Y2AuZnSi2 in P-6m2 | vdW-DF-C09 | density of states N(E) averaged over approximately E_F ± 0.2 eV: 0.634 states/eV per atom
Ga3As2Sb in Pmn21 | r2SCAN | mass per unit volume: 5.394 g/cm3 | mean nearest-neighbour distance: 2.481 Å | cell length a: 4.123 Å | lattice constant b: 12.39 Å | unit-cell edge length c: 5.795 Å | average distance from the Ga site to its 4 nearest neighbors: 2.523 Å
Rb2VCl3F in Immm, +2.4% uniaxial strain along [001] | LDA (remark: not the ground state) | net spin moment: 0.4 Bohr magnetons per atom
3R-niobium disulfide in R3m, rhombohedral, -1% equibiaxial strain in (0001) | OFR2 | density of states N(E) averaged over approximately E_F ± 0.2 eV: 0.913 states/eV per atom | average v_F: 2.225 10⁵ m/s
HfTa4Mo in P-1 | HSE06 | average volume per atom: 18 Å3/atom
tetragonal Mo2Co2PtNi in P4/mmm, tetragonal | RPA@PBEsol (remark: doubtful: it includes the strain energy of another functional's geometry) | ΔH_f: 0.1 eV atom⁻¹
Bi2O2Se in I4/mmm | r2SCAN | average volume per atom: 19 Å3/atom [measured: volume = 18.49 Å³/atom (diffraction)]
orthorhombic CSi5 in Imm2, orthorhombic | HSE06 (remark: doubtful) | calculated minimum vertical band gap: 0.401 eV
MgCdHg3Te5 in R3m | PBEsol | lowest optical-branch frequency at the BZ center (negative for an imaginary mode): 15.97 cm-1
A15 Mo3Ir, external pressure of 2.5 GPa | BEEF-vdW (remark: without LO-TO splitting) | maximum zone-center phonon frequency (no LO-TO splitting): 269 cm-1
monoclinic Ta3Nb3As3Sb2P in C2, monoclinic, external pressure of 2 GPa | PBEsol (remark: without LO-TO splitting) | maximum zone-center phonon frequency (no LO-TO splitting): 368 cm-1
2H-ScCuO2 in P63/mmc, -2% uniaxial strain along [0001] | r2SCAN (remark: without LO-TO splitting) | maximum zone-center phonon frequency (no LO-TO splitting): 776 cm-1